Compound & Symmetry & Case & Theory & Remark & Result & experiment \\
\hline
dry ice (carbon dioxide) & - & - & HSE06+D3 & doubtful & harmonic mean of the directional hole effective masses 5.124 m₀ & - \\
trigonal BaCdIrZn6 & No. 156 & - & BLYP & - & average DOS within approximately ±0.2 eV of the Fermi level 0.410 states/eV per atom & - \\
tetragonal CdHgOTe & No. 81 & biaxial ε_∥ = +0.75%, (001) plane & HSE06 & - & calculated energy band gap 0.0 eV & - \\
Hf2TiFe4Ge4 & Immm & - & PBEsol & - & density 9.704 g cm⁻³; average nearest-neighbor distance ⟨d_NN⟩ 2.448 Å; lattice constant a 3.828 Å; length of lattice vector b 6.482 Å; cell parameter along the c axis 12.67 Å; ⟨d⟩ from the Ti site to its 6 NNs 2.691 Å & - \\
monoclinic In2Ge2Te7 & No. 12 & - & MACE-MPA-0 (machine-learned potential) & - & Voigt–Reuss–Hill shear modulus 7.38 GPa; E_VRH 19.71 GPa; isotropic Poisson ratio (VRH) 0.336; longitudinal sound velocity v_l (polycrystalline) 2.447 km s⁻¹; polycrystalline transverse sound velocity 1.216 km s⁻¹; Debye temperature from elastic constants 120.5 K & - \\
Sc2C & P-3m1 & at 8 GPa & r2SCAN & - & average DOS within approximately ±0.2 eV of the Fermi level 0.691 states/eV per atom; average v_F 2.184 10⁵ m/s & - \\
ZrHfCu & P4/nmm & - & r2SCAN & - & mean atomic volume 19 Å^3/atom & - \\
monoclinic C4H12CuN2O4 & No. 14 & - & PBEsol+D3(BJ) & - & magnetization M 0.0 Bohr magnetons per atom & - \\
monoclinic Ag4Zn2TiGeS8 & No. 5 & keeping the Ag4Zn2TiGeSe8 lattice & r2SCAN & - & calculated energy band gap 1.5 eV & - \\
tetragonal ZrW2CrN2 & No. 99 & - & MACE-MPA-0 (machine-learned potential) & - & mean atomic volume 12 Å^3/atom & - \\
monoclinic Pb2HgS2Te & No. 8 & - & PBEsol & doubtful & ε_s 41 & - \\
monoclinic CsRbLiSb & No. 11 & - & DD-r²SCANH & - & calculated energy band gap 2.0 eV & - \\
monoclinic HfZrTiPtS8 & No. 10 & - & rev-vdW-DF2 & doubtful: the gap is so narrow that the bands may be inverted & harmonic mean of the directional hole effective masses 0.366 m₀ & - \\
InGaAlSb3 & P3m1 & - & PET-MAD-S 1.6 (machine-learned potential) & without LO-TO splitting & ω_max(Γ) 314 cm⁻¹ & - \\
monoclinic Al3BAs4 & No. 8 & - & PBEsol & - & polycrystalline transverse sound velocity 3.452 km s⁻¹; Debye temperature from elastic constants 417.6 K & - \\
orthorhombic GeBi2S2Te2 & No. 44 & - & r2SCAN & - & formation energy per atom -0.2 eV atom⁻¹ & - \\
orthorhombic Ti2Pt3 & No. 63 & - & r2SCAN & - & mean atomic volume 16 Å^3/atom & - \\
TiZnGa & P63/mmc & - & LDA & - & lowest ω_opt(Γ) (< 0 if imaginary) 23.07 cm⁻¹ & - \\
trigonal Nb3TeI7 & No. 156 & uniaxially strained by -1.6% along [11-20] & r²SCANh & - & calculated smallest direct gap 1.145 eV & - \\
hexagonal MoZn5 & No. 189 & - & HSE06 & - & formation energy per atom 0.2 eV atom⁻¹ & - \\
CaWO4 & I41/a & - & PET-OMat-S (machine-learned potential) & - & bulk modulus B 73 GPa & bulk modulus = 78 GPa \\
triclinic Cu2HgSiSeTe3 & No. 1 & - & LDA & - & calculated energy band gap 0.0 eV & - \\
tetragonal BaSr3Zr4O12 & No. 111 & biaxial ε_∥ = +0.5%, (001) plane & r2SCAN & - & electron band mass 0.66 m₀ & - \\
L21 CrCo2Ge & - & - & r2SCAN & - & density 8.754 g cm⁻³; average nearest-neighbor distance ⟨d_NN⟩ 2.463 Å; lattice constant a 5.688 Å; ⟨d⟩ from the Cr site to its 8 NNs 2.463 Å & - \\
rhombohedral Cd3HgS4 & No. 160 & - & HSE06 & - & calculated energy band gap 1.5 eV & - \\
rhombohedral B13C2 & - & - & PET-MAD-S 1.6 (machine-learned potential) & - & Voigt–Reuss–Hill shear modulus 114.8 GPa; E_VRH 284.3 GPa; single-crystal elastic constant C11 395.0 GPa; single-crystal elastic constant C12 114.8 GPa; single-crystal elastic constant C13 68.45 GPa; single-crystal elastic constant C33 345.5 GPa & shear modulus = 203 GPa, Young's modulus = 475 GPa \\
tetragonal HfPtCuIn & No. 93 & - & PBEsol & - & average DOS within approximately ±0.4 eV of the Fermi level 0.494 states/eV per atom; energy relative to the ordered F-43m structure 125.9 meV per atom & - \\
rhombohedral Zr2VAl3 & No. 166 & FM & r2SCAN & - & calculated energy band gap 0.0 eV & - \\
tetragonal BaIn6Sn2 & No. 123 & - & PBEsol & - & mean atomic volume 29 Å^3/atom & - \\
scrutinyite (lead dioxide) & - & - & MACE-MPA-0 (machine-learned potential) & - & mean atomic volume 14 Å^3/atom & volume = 13.49 Å³/atom (diffraction) \\
monoclinic FeRu5Sn6 & No. 12 & - & SevenNet-l3i5 (machine-learned potential) & - & Voigt–Reuss–Hill shear modulus 36.22 GPa; E_VRH 99.46 GPa; isotropic Poisson ratio (VRH) 0.373; longitudinal sound velocity v_l (polycrystalline) 4.463 km s⁻¹; polycrystalline transverse sound velocity 2.008 km s⁻¹; Debye temperature from elastic constants 250.0 K & - \\
CaCu & Pm-3m & on the lattice of CaZn & PET-OMAD-S (machine-learned potential) & - & bulk modulus B 28 GPa & - \\